Simulation summary

Q: What does r²SCAN give for TiAl (Cmmm) (remark: without LO-TO splitting)?
A: The highest-frequency Γ mode without LO–TO splitting is 315 cm⁻¹.

Q: What does HSE06 give for zincblende GeSi (F$\bar{4}$3m) (-2.25% biaxial strain in the (001) plane)?
A: The calculated band gap E$_g$ is 0.88 eV.
Experiment gives Si0.5Ge0.5 (alloy, amorphous) an optical gap of 1.43 eV (film, hydrogenated a-Si,Ge:H, about 50 at.% Ge, magnetron sputtered, Tauc plot).

Q: What does GGA-PBEsol give for monoclinic AlGa$_6$InN$_8$ (Cm) (+1.5% uniaxial strain along [100])?
A: The V/N is 11.8 Å³/atom.

Task: estimate the PBE+U result for cubic GdPtSn$_3$ (Pm$\bar{3}$m).
Answer: formation enthalpy -0.38 eV/atom

Task: estimate the GGA-PBEsol result for trigonal SSeSn$_2$ (P3m1).
Answer: N(E) within ~0.2 eV of E$_F$ 0.127 states/eV per atom

Q: What does SevenNet-l3i5 (machine-learned potential) give for CuAl2-type NiTa$_2$?
A: The formation enthalpy is -0.25 eV/atom.

Task: estimate the PW91 result for orthorhombic Cd$_2$Co (Fddd) (remark: doubtful: it includes the strain energy of another functional's geometry).
Answer: formation enthalpy 0.20 eV/atom

Task: estimate the GGA-PBE result for orthorhombic Hf$_3$N$_2$Ti (Amm2) (+2.4% uniaxial strain along [001]).
Answer: V/N 14.9 Å³/atom

Q: What does GGA-PBE give for trigonal AlIn$_3$O$_9$Ti$_2$ (P$\bar{3}$m1)?
A: The V/N is 11.6 Å³/atom.

Q: What does LDA give for Pb2TiZrO6 (P4/mmm)?
A: The reciprocal of the direction-averaged inverse hole effective mass is 0.421 m₀.

Task: estimate the PBE+D3(BJ) result for NbPCl (P-6m2).
Answer: N(E) within ~0.4 eV of E$_F$ 0.645 states/eV per atom

Q: What does LDA give for 2H-PbI2 (P-3m1) (-2.4% biaxial strain in the (0001) plane)?
A: The reciprocal of the direction-averaged inverse hole effective mass is 0.550 m₀.

Task: estimate the optB86b-vdW result for an atomically thin sheet of BiSbSe$_3$ (remark: doubtful).
Answer: ionisation energy 5.86 eV

Task: estimate the GGA-PBEsol result for alpha-NaOH (Cmcm) (+4.5% biaxial strain in the (001) plane).
Answer: V/N 11.2 Å³/atom
Measurements on unstrained NaOH (P21/m) find a volume of 10.98 Å³/atom (diffraction).

Q: What does GGA-PBE give for trigonal AlAsIn$_2$P$_2$ (P3m1)?
A: The bulk modulus is 61 GPa.

Task: estimate the GGA-PBEsol result for monoclinic GePtRuSi (P2$_1$).
Answer: calculated band gap E$_g$ 0.00 eV

Task: estimate the HSEsol result for zinc oxide (ZnO).
Answer: calculated band gap E$_g$ 2.31 eV
In experiments on it, the band gap is 3.4 eV (298 K).

Q: What does MACE-MPA-0 (machine-learned potential) give for tetragonal Al$_2$Co (P4/mmm)?
A: The V/N is 14.7 Å³/atom.

Task: estimate the GGA-PBEsol result for rhombohedral Mn$_3$RuTe$_8$ (R$\bar{3}$) (remark: doubtful).
Answer: formation enthalpy -0.14 eV/atom

Task: estimate the CHGNet 0.3.0 (machine-learned potential) result for InVO3 (R32).
Answer: V/N 12.0 Å³/atom

Task: estimate the GFN1-xTB (tight binding) result for trigonal AlB$_3$N$_4$ (P3m1) (-1% biaxial strain in the (11-20) plane).
Answer: E(ε) − E(0) 3.003 meV per atom and direction-averaged in-plane stress σ$_{ip}$ (positive for tension) -6.755 GPa

Q: What does r2SCAN+D3(BJ) give for hexagonal lanthana (+2% uniaxial strain along [0001], other dimensions held) (remark: doubtful)?
A: The reciprocal of the direction-averaged inverse hole effective mass is 2.027 m₀.

Task: estimate the PET-OMAD-S (machine-learned potential) result for rhombohedral N$_7$NbTi$_4$Zr$_2$ (R$\bar{3}$m).
Answer: formation enthalpy -1.83 eV/atom

Q: What does SCAN give for tetragonal GeSi$_6$Sn (P$\bar{4}$2m)?
A: The V/N is 21.9 Å³/atom.

Task: estimate the GGA-PBE result for monoclinic BiFe$_2$O$_6$Sb (Cm) (+1% biaxial strain in the (100) plane).
Answer: largest single-site spin moment (m$_{max}$) 3.932 Bohr magnetons, E(ε) − E(0) 0.768 meV per atom and direction-averaged in-plane stress σ$_{ip}$ (positive for tension) 1.169 GPa

Q: What does PET-OMat-S (machine-learned potential) give for rhombohedral Cd$_3$S$_4$SeZn$_2$ (R3m)?
A: The bulk modulus is 55 GPa.

Q: What does B3LYP give for tetragonal Mg$_2$N$_2$Sr (P4mm) (-1% uniaxial strain along [100])?
A: The calculated band gap E$_g$ is 2.68 eV.

Task: estimate the SevenNet-0 (machine-learned potential) result for tetragonal tungsten disilicide.
Answer: min. optical phonon freq. at Γ (imag. as negative) 192.4 cm⁻¹

Q: What does PBE0@PBE give for an atomically thin sheet of BrLiO$_4$ (on the lattice of LiO4I)?
A: The calculated direct gap E$_g$,dir is 6.781 eV.

Task: estimate the GGA-PBE result for orthorhombic Ag$_3$Cu$_3$Sn$_2$ (Pmm2).
Answer: maximum distance from Sn to its first-shell neighbors 3.039 Å

Q: What does PET-OMat-S (machine-learned potential) give for orthorhombic Mg$_3$SeTe$_2$ (C222)?
A: The min. optical phonon freq. at Γ (imag. as negative) is 34.78 cm⁻¹.

Task: estimate the SCAN result for rhombohedral MgNi$_4$S$_6$ (R$\bar{3}$) (-1.5% uniaxial strain along [0001]).
Answer: N(E) within ~0.4 eV of E$_F$ 0.574 states/eV per atom